DFT results

formula  space group  system  theory  remark  average volume per atom [Å³ per atom]  experiment
perovskite cesium cadmium fluoride  -  -  PBE+U  -  19.0  -
Cd5Hg2SeTe6  Imm2  -  DFT (r2SCAN)  -  34.3  -
ZrTiO4  P-4m2  at 5 GPa  PET-OMat-S (machine-learned potential)  -  10.5  -
MoMn  R-3m  -  SevenNet-l3i5 (machine-learned potential)  not the ground state  13.9  -
antimony(III) sulfide  P-3m1  -  PBE+D3(BJ)  -  24.1  Sb2S3 (Pnma): volume 24.38 Å³/atom (293 K, diffraction)
RuCuAl2  Cmmm  (100) biaxial strain, ε = -1.5%  DFT (PBEsol)  -  12.9  -
Hf3SiO8  C2/m  -  DFT (PBEsol)  -  11.1  -
GeSi11  Pmm2  [010] axis strained uniaxially by +2%  DFT (PBEsol)  -  20.6  -
SiGe2N4  P21/m  (010) biaxial strain, ε = +1%  PET-OMat-S (machine-learned potential)  -  12.2  -
InVC2  P63mc  -  DFT (PBE)  -  14.2  -
Ca2NbSnO6  I4/m  at 7.5 GPa  PET-MAD-S 1.6 (machine-learned potential)  -  12.0  -
Au2AgSb  P-6m2  -  DFT (PBEsol)  -  21.2  -
Hf3N2  R3m  -  DFT (PBE)  -  14.0  -
KSn2AsBr2  P-6m2  -  SevenNet-l3i5 (machine-learned potential)  -  32.6  -
Al4Te2SeS  P3m1  (0001) biaxial strain, ε = +3%  r²SCAN+D4  -  28.5  -
YIn2Al2N5  Cm  -  CHGNet 0.3.0+D3(BJ) (machine-learned potential)  -  13.8  -